DFT-PBEsol gives Ca4AsSbO (space group I4mm) an elastic constant C13 of 27.97 GPa, an elastic constant C33 of 85.88 GPa, an elastic constant C44 of 33.04 GPa, a Poisson's ratio (Hill average) of 0.220, a longitudinal speed of sound in a polycrystal of 5.258 km/s and a transverse speed of sound in a polycrystal of 3.152 km/s.
SevenNet-l3i5 (machine-learned potential) gives CsIBr2 (space group P63/mmc, #194) a formation energy of -1.11 eV per atom.
DFT (r2SCAN) predicts that GaAlB2P4 (space group Amm2) (remark: without LO-TO splitting) has a highest zone-center phonon of 677 cm⁻¹.
DFT-PBEsol predicts that MgCd2PClI2 (space group Pm, #6) (using the MgCd2AsClI2 cell parameters) (remark: without LO-TO splitting) has a highest zone-center phonon of 347 cm⁻¹.
As measured, CuCrO2 (R-3m) has a volume of 10.91 Å³/atom (diffraction). MACE-MPA-0+D3(BJ) (machine-learned potential) predicts that CuCrO2 (space group Cmcm, #63) (remark: doubtful) has a volume of 11.2 Å³ per atom.
r2SCAN+D3(BJ) predicts that Sr4TeSe3 (space group R-3m, #166) has an electron effective mass of 0.38 electron masses.
PET-OMAD-S (machine-learned potential) predicts that Ga7AlSb8 (space group R3m, #160) has a shear modulus (Hill average) of 26.17 GPa, a Young's modulus (Hill average) of 66.48 GPa, an elastic constant C11 of 88.55 GPa, an elastic constant C12 of 30.87 GPa, an elastic constant C13 of 25.03 GPa and an elastic constant C33 of 94.50 GPa.
DFT-PBEsol gives Mg2PbO4 (space group Fd-3m, #227) a bulk modulus of 135 GPa.
Measurements on unstrained Mn3Ge (D0_22, I4/mmm) find a saturation moment per atom of 0.23 μB (298 K, composition Mn3.4Ge). DFT (r2SCAN) gives hexagonal Mn3Ge (space group P63/mmc) (-0.75% uniaxial strain along [0001]) a magnetic moment of 2.59 μB per atom.
hybrid DFT (HSE06) predicts that V2RhC (space group R3m, #160) has a density of states within about 0.2 eV of the Fermi level of 0.412 states/eV per atom and a mean Fermi velocity of 3.806 10⁵ m/s.
PET-OMAD-S (machine-learned potential) gives PbSe2 (space group I4/mcm, #140) (under uniaxial strain of -1.5% in the [100] direction) a lowest optical phonon at the zone centre (negative if imaginary) of -55.04 cm⁻¹.
hybrid DFT (HSE06) predicts that Mg2YAg3 (space group P4/mmm) (remark: without LO-TO splitting) has a highest zone-center phonon of 214 cm⁻¹.